As measured, Y3Fe5O12 (Ia-3d) has a refractive index of 2.22 (single crystal, at 1153 nm). Y3Fe5O12 [Ia-3d] (on the r2SCAN+U structure) was studied in r2SCAN+U with independent particles and HSE06's gap, at 589 nm, where its refractive index equals 2.16 and its birefringence equals 0.000.
In experiments on CaS (Fm-3m), the volume is 23.03 Å³/atom (diffraction). rock-salt CaS [Fm-3m] was studied in r2SCAN meta-GGA, where its volume equals 23.1 Å³ per atom.
zabuyelite (Li2CO3) [C2/c] was studied in r2SCANh, where its electronic permittivity equals 2.30.
trinickel silicide [Pm-3m] was studied in B3LYP, where its net moment equals 0.00 μB per atom.
orthorhombic palladium disulfide was studied in PBE0, where its calculated least direct gap equals 3.10 eV.
When RbClO3 (R3m) is measured, a = 6.092, c = 8.173 Å (KBrO3 type). Within vdW-DF-cx, RbClO3 [R3m] is found to have a lattice constant a of 6.068 Å and a lattice constant c of 8.189 Å.
baryte (barium sulphate) was studied in B3LYP, where its elastic constant C33 equals 96.6 GPa, its elastic constant C44 equals 0.8 GPa and its elastic constant C66 equals 17.3 GPa.
In experiments on MnGeO3 (Pbca), a = 5.477, b = 19.267, c = 9.248 Å (diffraction, on the paper's own axes). Within vdW-DF2, orthopyroxene-type manganese metagermanate is found to have a lattice constant a of 5.622 Å, a lattice constant b of 19.805 Å and a lattice constant c of 9.506 Å.
Experimentally, BaAg2SnS4 (I222) has a band gap of 1.77 eV (powder, UV-Vis-NIR diffuse reflectance). BaAg2SnS4 [I222] (based on the r2SCAN crystal structure) was studied in r2SCAN0, where its calculated band gap equals 2.30 eV.
Within HSE06 hybrid DFT, YAu2 [I4/mmm] is found to have a volume of 20.9 Å³ per atom.
Experiment gives Ni2MnSn (Fm-3m) a volume of 13.91 Å³/atom (diffraction). Heusler Ni2MnSn [Fm-3m] was studied in PET-OMATPES (a learned potential that was trained on r2SCAN), at its own relaxed structure and not DFT's, where its volume equals 13.7 Å³ per atom.
Within HSE06+D3, skutterudite iridium triantimonide is found to have a calculated band gap of 0.93 eV.
Within revTPSS, scacchite (manganous chloride) [R-3m] is found to have a calculated band gap of 2.56 eV.
Experimentally, Ca2N (R-3m) has a bulk modulus of 45 GPa (synchrotron powder XRD in a diamond-anvil cell at room temperature). calcium subnitride [R-3m] was studied in optB88-vdW, where its bulk modulus equals 37 GPa.
potassium hexafluoroyttrate [P21/c] was studied in B3LYP, where its energy of formation equals -3.62 eV per atom.
In experiments on CdSiP2 (I-42d), the smallest direct gap is 2.71 eV (chalcopyrite, 90 K, thermoreflectance). Within QSGW with the vertex, cadmium silicon diphosphide chalcopyrite (based on the r2SCAN crystal structure) is found to have a calculated least direct gap of 2.24 eV.